Crystal, Space group, System, Method, Result, lab value
Na5LiS6, Amm2, +1.6% biaxial strain in the (010) plane, WC, conduction-band effective mass 0.35 mₑ, -
hexagonal MgS (magnesium sulphide), No. 186, -, MACE-MPA-0 (machine-learned potential), atomic volume 23 Å3/atom, MgS (Fm-3m): volume 17.61 Å³/atom (diffraction)
Ag5Al3Sb4, Pmm2, -, DFT-LDA, N(E) within ~0.4 eV of EF 0.374 states/eV per atom, -
SnSb2Te4, -, "freestanding sheet, biaxial in-plane strain ε = +3%", DFT (PBEsol), conduction band minimum below the vacuum level 4.7 eV, -